Calculated properties

compound, symmetry, case, experiment, method, remark, static relative permittivity
rhombohedral Cs3 F6 Sb1, R3, -, -, PBEsol, -, 9.7
tetragonal Ba1 Li2 O4 Si1, I-42m, -, -, r2SCAN, -, 10.6
4H-ZnS, -, -, ZnS (ZnS type): static permittivity = 8.3, r2SCAN+D3(BJ), -, 8.3
CuAgB2S2Se2, C2, -, -, r2SCAN, -, 9.9
monoclinic Ca2 In1 O6 Sb1, C2/m, biaxially strained by -1.6% in the (100) plane, -, r2SCAN, -, 25.7
K3Bi3Te2SSe3, Cm, -, -, r2SCAN, -, 44.7
cubic Mg3 Te4 Zn1, P-43m, biaxially strained by +4.5% in the (111) plane, -, AM05, -, 9.5
monoclinic O3 Sc2, C2/m, -, O3 Sc2 (Ia-3): static permittivity = 14, r2SCAN, -, 18.8
monoclinic Br1 Cl1 F4 Hf1 K2, Cm, external pressure of 6 GPa, -, PBEsol, -, 7.1
monoclinic K2 Mg2 Sn1 Te4, C2/m, -, -, PBEsol, -, 25.1
monoclinic Cs2 Ge1 Hg1 S4, C2, -, -, PBEsol, -, 12.1
orthorhombic H1 Rb1 S1, Cmcm, external pressure of 3 GPa, -, PBEsol, -, 6.2
RhAsSe, P213, at 10 GPa, -, PBEsol, -, 24.7
orthorhombic Au1 Mg1 Rb1 Te2, Cmme, -, -, r2SCAN, -, 10.8
BaScF5, P4/mmm, -, -, PBEsol, doubtful: two programs disagree under PBEsol, 24.5
YGaF6, R-3, -, -, PBEsol, -, 6.3
monoclinic Be2 Se3 Te1 Zn2, Pm, "biaxially strained by +2% in the (100) plane, cell otherwise fixed", -, PBEsol, -, 9.7
tetragonal O4 Si1 Sr2, I4/mmm, -, -, PBEsol, -, 16.6
cubic CaZrF6, Fm-3m, +2.4% biaxial strain in the (001) plane, -, r2SCAN, -, 5.7
RaS, P63/mmc, -, -, PBEsol, -, 12.2
rutile GeO2, P42/mnm, -2% uniaxial strain along [110], "unstrained GeO2 (P42/mnm): static permittivity = 14.5 (single crystal, in the basal plane, infrared reflectance)", LDA, -, 12.9
KNaO6At2, R3, -, -, PBEsol, doubtful, 26.7
monoclinic Cs2 Ge1 Se1 Te1, P21/m, -, -, PBEsol, doubtful, 11.0
trigonal Be1 Mg1 Se3 Zn1, P3m1, +1.2% shear deformation between [1-100] and [0001], -, r2SCAN, -, 8.3
orthorhombic LaYO3, Pnma, +2.4% biaxial strain in the (001) plane, "LaYO3 (Pnma): static permittivity = 29 (film, La2O3 and Y2O3 combined 1:1)", r2SCAN, -, 35.4
trigonal Ag1 Cs2 F6 Ga1, P-3m1, lattice fixed to that of AgTl2GaF6, -, PBEsol, -, 6.9
Mg2ZnSn3O6, Fmm2, -, -, PBEsol, -, 9.9
triclinic B2 Ba2 Ca1 O2 Se4, P-1, -, -, PBEsol, -, 10.8
Cs2LiTlCl6, Fm-3m, +1.5% biaxial strain in the (001) plane, -, PBEsol, -, 20.5
rhombohedral Ba1 I6 K1 Rb1 Sr1, R3, -, -, PBEsol, -, 6.3
Rb2LaBiTe3S, Pm, -, -, PBEsol, -, 21.4
Ca4SSe3, Cmmm, -1.2% biaxial strain in the (001) plane, -, PBEsol, -, 11.8